| crystal | space group | method | V/N [Å^3/atom] | lab value |
|---|---|---|---|---|
| Ta₂Se | C2/m | DFT-r2SCAN | 18.5 | Ta2Se (P4/nmm): volume 18.67 Å³/atom (diffraction) |